[r²SCAN] CaSO4 in I-42m: average volume per atom = 13 Å3/atom [lab value: CaSO4 (Cmcm): volume = 12.72 Å³/atom (diffraction)]
[r²SCAN] Mg2InNbO6 in R3: formation energy per atom = -2.7 eV per atom
[optB86b-vdW] thallium thiogallate (TlGaS2) in I4/mcm: average volume per atom = 24 Å3/atom
[r2SCAN] magnesium-doped c-GaN with a doping level of 10^15.8 cm⁻³, grown in 10^0 bar of hydrogen at 900 °C (anion share 1) and post-annealed at 900 °C (remark: hydrogen from H2 or its compound with the anion, whichever gives it the lower chemical potential): E_F (T = 300 K) = 0.250 eV, acceptor transition level relative to the VBM = 0.127 eV
[r2SCAN+rVV10] Hg3Se2F2 in I213: crystal density = 9.28 g/cm3, signed distance to the hull of all other phases (positive above) = -45 meV per atom, cohesive energy per atom = 2.25 eV per atom
[PBE] RbAu5Sn4 in P-3m1: crystal density = 9.60 g/cm3, signed distance to the hull of all other phases (positive above) = 63 meV per atom, cohesive energy per atom = 3.05 eV per atom, density of states at the Fermi energy = 0.33 per eV per atom
[HSE06] lithium indate (LiInO2) in R-3m: calculated bandgap energy = 4.0 eV [lab value: LiInO2 (tetragonal, I41/amd): band gap = 4.0 eV (powder, UV-vis diffuse reflectance)]
[r²SCAN] MgZnF4 in Cmmm: net magnetic moment μ = 0.0 μ_B/atom